Simulation summary

HSE06 predicts that Cs2TlPO4 (space group Imm2) has a strong-absorption edge at α = 10 × 10⁴ cm⁻¹ of 5.035 eV, an optical reflectivity at a wavelength of 589 nm of 7.266 %, an index of refraction at 589 nm of 1.738, an extinction coefficient κ (λ = 589 nm) of 0.000, an index of refraction at 193 nm of 2.046 and an extinction coefficient κ (λ = 193 nm) of 0.444.
PET-OMat-S (machine-learned potential) gives HfMn2Ni9 (space group P4/mmm) an isotropic shear modulus μ (Hill approximation) of 86.21 GPa, a Hill-averaged Young's modulus of 221.8 GPa, an elastic stiffness constant C11 of 248.4 GPa, an elastic stiffness constant C12 of 131.7 GPa, an elastic stiffness constant C13 of 139.5 GPa and an elastic stiffness constant C33 of 238.8 GPa.
vdW-DF3-opt1 predicts that Zr2WSi2 (space group P4/mbm) has a theoretical band-gap energy of 0.0 eV.
BEEF-vdW gives Mg3VNi4 (space group R-3m) (-0.8% uniaxial strain along [11-20]) an electronic DOS in a window of about ±0.2 eV centered on the Fermi energy of 0.808 states/eV per atom.
HSE06+BSE gives H4Hg2N2BrCl (space group Pmm2) (ε_biax = +2.4% in the (001) plane, all other strains zero) a 589 nm refractive index with excitonic contributions included of 2.129.
MACE-MPA-0 (machine-learned potential) gives Ag2CuAsO4 (space group P1) a compression modulus of 58 GPa.
r²SCAN gives LuTaSe4 (space group P2/c) a V/N of 25 Å³/atom.
PET-MAD-S 1.6 (machine-learned potential) predicts that Hg2Cd3S5 (space group R3m) has a V/N of 26 Å³/atom.
PBEsol gives hexagonal Ni3In (nonmagnetic calculation) an electronic DOS in a window of about ±0.2 eV centered on the Fermi energy of 1.411 states/eV per atom and an E − E(FM start) of 2.52 meV per Ni atom.
N12 predicts that copper aluminum oxide (CuAlO2) (space group I-42d) has a V/N of 11 Å³/atom. In experiments on CuAlO2 (R-3m), the volume is 10.04 Å³/atom (diffraction).
r²SCAN predicts that Sn4Ge10SiC (space group P1) (-1.5% biaxial strain in the (001) plane) has a longest C bond length in the first coordination shell of 2.261 Å and a strain perpendicular to the (001) plane of 1.060 %.
r²SCAN gives Ti4FeRh (space group P4/mmm) (-1.5% strain applied along the [110] axis) a V/N of 15 Å³/atom.
MS0 predicts that rock-salt indium nitride (space group Fm-3m) has a V/N of 13 Å³/atom. Experiment gives InN (P63mc) a volume of 15.39 Å³/atom (diffraction).
r²SCAN predicts that Ac2HfN2Te2 (space group I4/mmm) has a strong-absorption edge at α = 10 × 10⁴ cm⁻¹ of 2.300 eV, an optical reflectivity at a wavelength of 589 nm of 30.43 %, an index of refraction at 589 nm of 3.424, an extinction coefficient κ (λ = 589 nm) of 0.337, an index of refraction at 193 nm of 1.991 and an extinction coefficient κ (λ = 193 nm) of 2.182.
PET-OMat-S+D3(BJ) (machine-learned potential) predicts that C4H10S (space group P1) (remark: doubtful: it relaxed to a cell whose proportions differ from the given one's by over 8%) has a V/N of 9 Å³/atom.
PBEsol gives TiRh7 (space group Fm-3m) (-1% biaxial strain in the (110) plane) a theoretical band-gap energy of 0.0 eV.